Compound; Space group; Theory; Remark; Volume [Å³ per atom]; observed
rock salt ScS; -; PET-OMAD-S (machine-learned potential); -; 17; volume 17.23 Å³/atom (diffraction)
MoSi; P213; SevenNet-0 (machine-learned potential); -; 15; -
cubic CsRbTeBr6; F-43m; PBE; -; 39; -
monoclinic ScTaO4; C2/m; SevenNet-0 (machine-learned potential); -; 14; -
monoclinic Zr3SnSi4S2O14; Pm; LDA; -; 12; -
SrHfO3; Pnma; PBEsol; -; 13; -
rhombohedral Rb2Sn2O3; R-3m; PBEsol; -; 23; volume 23.07 Å³/atom (diffraction)
orthorhombic Cu2In2HfSnO8; Imm2; r2SCAN; -; 13; -
orthorhombic SnTiO4; Pmmm; r2SCAN; -; 11; -
monoclinic GaB5As6; Cm; PET-OMat-S (machine-learned potential); -; 15; -
tetragonal Rb4Al3GaO8; P-4m2; PBEsol; -; 17; -
orthorhombic Hf3C2N; Immm; PBEsol; -; 12; -
trigonal InGaNSb; P3m1; PET-OMat-S (machine-learned potential); -; 22; -
Li2ScTaS4; P2/m; PET-OMAD-S (machine-learned potential); -; 16; -
orthorhombic Mn2ZnS3; Immm; PBEsol; not the ground state; 15; -
monoclinic Y2ScInN4; Cm; PET-MAD-S 1.6 (machine-learned potential); -; 13; -
sphalerite-type CdSe; -; PET-OMat-S (machine-learned potential); -; 30; CdSe (P63mc): volume 28.05 Å³/atom (diffraction)
orthorhombic In4AsSb3; Amm2; PBE; -; 35; -
hexagonal SiC; P-6m2; PBEsol; -; 11; SiC (R3m): volume 10.33 Å³/atom (diffraction)
trigonal In2GaSb3; P3m1; PET-OMat-S (machine-learned potential); -; 34; -
orthorhombic CdAgAsO4; Cmcm; PBEsol; -; 13; -
rhombohedral Sn3Ge3C2; R3m; PBEsol; -; 21; -
monoclinic W2NbC3; Cm; SevenNet-l3i5 (machine-learned potential); -; 11; -
orthorhombic Ta3ZrNb2Sn2; Pmm2; PET-MAD-S 1.6 (machine-learned potential); -; 19; -
alpha-PtO2; P63mc; PBE+D3(BJ); -; 12; -
monoclinic Cd2P3I; C2/c; r2SCAN; -; 24; Cd2P3I (Cc): volume 23.74 Å³/atom (diffraction)
ZrTiNbN3; Imm2; PET-OMAD-S (machine-learned potential); -; 11; -
L10 TiGa; -; PBEsol; -; 15; -
cubic NaBaIn3P4; P-43m; PBE; -; 30; -
monoclinic Pb2SnS2Se; C2; PET-OMat-S (machine-learned potential); -; 27; -
monoclinic Sn3SiO8; P2; PBEsol; -; 11; -
trigonal NiAs2O6; P-31m; PBE; -; 10; -